Calculated properties

| compound | space group | case | functional | computed band gap [eV] | expt. |
|---|---|---|---|---|---|
| trigonal Cd1 Hg1 Se1 Te1 | P3m1 | - | hybrid DFT (HSE06) | 0.2 | - |
| trigonal C5 Mo1 Si3 Ti1 | P3m1 | (0001) plane strained biaxially by -1% | vdW-DF3-opt2 | 0.0 | - |
| cubic As1 Si1 Ti6 | Pm-3 | - | r2SCAN-L | 0.0 | - |
| monoclinic As2 La1 P1 | Pm | - | DFT (r2SCAN) | 0.0 | - |
| tetragonal Rh6 Sn1 W1 | P4/mmm | - | hybrid DFT (HSE06) | 0.0 | - |
| tetragonal S1 Se1 Zn2 | P-4m2 | - | B1WC | 2.6 | - |
| orthorhombic Ge2 Pb5 Si3 | Imm2 | with the lattice vectors of Sn5Ge2Si3 | hybrid DFT (HSE06) | 0.0 | - |
| HfZrO4 | I-4m2 | -1.5% biaxial strain in the (001) plane | hybrid DFT (HSE06) | 5.9 | - |
| tetragonal Al2 Ba2 O5 | I-42m | - | DD-RSH-CAM | 6.0 | - |
| monoclinic Cu2 Lu2 S3 Se3 Sr2 | Cm | uniaxial strain ∥ [010]: +1.5% | hybrid DFT (HSE06) | 2.1 | - |
| tetragonal Ge1 Mo1 Y1 | P4/nmm | - | DFT (r2SCAN) | 0.0 | - |
| trigonal O6 S1 Si1 Sr1 | P312 | - | DFT (r2SCAN) | 5.0 | - |
| hexagonal Co2 In3 Ti3 | P-62m | - | v2-sregTM | 0.0 | - |
| rhombohedral La1 S1 Te1 Tl1 | R3m | - | DFT (PBEsol) | 1.3 | - |
| tetragonal Fe1 O1 Pd1 Te1 | P4/nmm | under an applied pressure of 4.5 GPa | DFT (r2SCAN) | 0.0 | - |
| monoclinic Al3 Ga1 O4 | C2 | - | DFT (r2SCAN) | 2.6 | - |
| monoclinic Na2 Te5 | C2/m | - | hybrid DFT (HSE06) | 0.5 | - |
| defect stannite CdIn2Te4 | - | - | hybrid DFT (HSE06) | 1.3 | CdIn2Te4 (I-4): band gap = 1.2 eV (295 K, photocurrent spectroscopy) |
| tetragonal Au1 Ta2 Zr2 | I4/mmm | - | LDA+SOC | 0.0 | - |
| orthorhombic Ni4 Sn1 Y1 | Cmmm | with the lattice vectors of YNi4Ge | hybrid DFT (HSE06) | 0.0 | - |
| TiAg2In4 | P4/mmm | - | HISS | 0.0 | - |
| HfCuGa | P-6m2 | on the lattice of HfAuGa | DFT (PBEsol) | 0.0 | - |
| tetragonal As1 Ba1 P1 Rh2 | I4mm | - | hybrid DFT (HSE06) | 0.0 | - |
| rhombohedral Al2 Ga2 In1 N5 | R3m | - | B1WC | 2.0 | - |
| tetragonal Ga1 Mg1 Ni2 | P4/mmm | - | PBEsol+DMFT | 0.0 | - |
| monoclinic Al3 As1 Sb2 | Cm | - | WC | 0.5 | - |
| cubic Ir7 V1 | Fm-3m | - | hybrid DFT (HSE06) | 0.0 | - |
| orthorhombic Be1 Hg1 Mg1 S3 | Imm2 | (001) plane strained biaxially by -4.5% | DFT-LDA | 1.4 | - |
| rhombohedral Ga3 In1 P4 | R3m | - | hybrid DFT (HSE06) | 1.9 | - |
| CsKBrI | R3m | -1% uniaxial strain along [0001] | DD-r2SCANH | 6.6 | - |
| cubic O3 Pb1 Si1 | Pm-3m | (001) plane strained biaxially by -3% | LC-ωPBE | 8.0 | - |
| tetragonal Ba1 O8 Sr1 W2 | I-4m2 | - | DSH | 8.4 | - |